Simulation summary

* CdPb4S3Se2 in I4/mmm: r2SCAN cell volume per atom 27 Å³ per atom
* C6H7NO3 in P2_1/m, monoclinic, external pressure of 1.5 GPa: r²SCAN+rVV10 (remark: doubtful) harmonic average of the effective mass of holes over crystal directions 2.160 mₑ
* C40 CrSi2 in P6222, +2% uniaxial strain along [11-20]: HSE06 unit-cell parameter c 6.248 angstrom, crystallographic density Dx 5.175 g/cc, ⟨dNN⟩ 2.432 angstrom, shortest center-to-vertex distance in the Si coordination polyhedron 2.425 angstrom, maximum first-shell Si–neighbour separation r_max 2.555 angstrom, average lateral strain -0.309 %; vs experiment: unstrained CrSi2 (C40, P6222): density 4910 kg/m³; unstrained CrSi2 (hexagonal, P6222): c = 6.369 Å
* ordered Mg0.25Hg0.75S in R3m, rhombohedral, biaxial ε∥ = +0.8%, (0001) plane: MACE-MPA-0+D3(BJ) (machine-learned potential) energy difference ΔE with respect to the unstrained lattice 0.924 meV/atom, ⟨σ∥⟩ (tension positive) 0.734 GPa
* Si2H12B2N2 in P2_1/c, monoclinic: r2SCAN average electron effective mass 0.91 mₑ
* Ca4Sn2S3O5 in Pm, monoclinic, biaxial ε∥ = -1%, (001) plane: HSE06 calculated electronic band gap 1.9 eV
* Zr3Pt2NiSi3 in Imm2, orthorhombic, in the unit cell of Ti3Pt2NiSi3: r2SCAN ⟨dNN⟩ 2.442 angstrom, ⟨dNN⟩ (Zr site, 10-fold coordination) 2.731 angstrom
* Zn3Hg5Se4Te4 in Cm, P1 order with 58% unlike pairs: Stillinger-Weber (force field) cell volume per atom 29 Å³ per atom
* LiGeBiS3 in P3m1, trigonal: r2SCAN cell volume per atom 21 Å³ per atom
* AgH4WNSe4 in I-4, on the lattice of AgH4WNS4: TASK threshold energy for strong absorption (10 per micrometer) 1.974 eV, R(589 nm) 35.15 %, refractive index at 589 nm 3.596, k at 589 nm 1.030, refractive index at 193 nm 1.617, k at 193 nm 1.256
* MnFeGe in Pmmn, orthorhombic: LDA softest optical mode frequency at q = 0 (negative if unstable) 93.19 1/cm
* Ta2Rh2In in I4/mmm, tetragonal: MACE-MPA-0 (machine-learned potential) (remark: without LO-TO splitting) maximum zone-center phonon frequency (no LO-TO splitting) 136 1/cm
* N2O in Pnma, at 2 GPa: r²SCAN+D3(BJ) (remark: doubtful) harmonic average of the effective mass of holes over crystal directions 3.192 mₑ
* Hf3Al in Pm-3n, cubic: PET-OMat-S (machine-learned potential) incompressibility 108 GPa
* Pt5Ti2Al7 in Cmmm, orthorhombic: PET-OMat-S (machine-learned potential) formation energy from the elements -0.8 eV atom⁻¹
* Y4LuP5 in I4/m, +3% biaxial strain in the (001) plane: PBEsol R(589 nm) 38.10 %, refractive index at 589 nm 3.219, k at 589 nm 1.733, refractive index at 193 nm 1.672, k at 193 nm 2.280
* IrCo5Ag2 in Amm2, orthorhombic, -1% uniaxial deformation along [001]: PBEsol maximum first-shell Co–neighbour separation r_max 2.745 angstrom, average lateral strain 0.403 %
* LiMnC2O6 in R-3: PBEsol+DMFT largest screened d-shell local moment in the paramagnetic phase 3.900 Bohr magnetons, largest equal-time local magnetic moment of any d shell 3.969 Bohr magnetons
* Fe2TlS3 in Cmcm: MACE-MPA-0 (machine-learned potential) (remark: doubtful: it relaxed to a cell whose proportions differ from the given one's by over 8%) cell volume per atom 22 Å³ per atom; vs experiment: volume 22.03 Å³/atom (diffraction)
* ScPd2Ga4 in R-3m: PBEsol formation energy from the elements -0.6 eV atom⁻¹
* polar orthorhombic zirconium(IV) oxide, +3% biaxial strain in (010), no Poisson relaxation: HSE06 calculated minimum direct band gap 5.827 eV, harmonic average of the effective mass of holes over crystal directions 2.336 mₑ, energy difference ΔE with respect to the unstrained lattice 23.64 meV/atom, ⟨σ∥⟩ (tension positive) 8.861 GPa; vs experiment: unstrained ZrO2 (monoclinic, P21/c): smallest direct gap 5.3 eV (electron energy loss spectroscopy)
* C5FeO5 in C2/c, monoclinic, biaxial ε∥ = -1%, (001) plane: r²SCAN+rVV10 energy difference ΔE with respect to the unstrained lattice 0.177 meV/atom, ⟨σ∥⟩ (tension positive) -0.214 GPa
* Au7Cu2 in C2/m: RPA@r²SCAN formation energy from the elements 0.0 eV atom⁻¹
* Ti8Co3Ag in P4/mmm, tetragonal: HSE06 calculated electronic band gap 0.0 eV